First-principles data

Li3BeZn2As3 (Imm2) by DFT-HSE06 → computed band gap 1.54 eV
Ca3SiO (Pnma) by GW (G₀W₀@r2SCAN) → computed band gap 0.83 eV [observed: band gap = 0.87 eV (powder, diffuse reflectance)]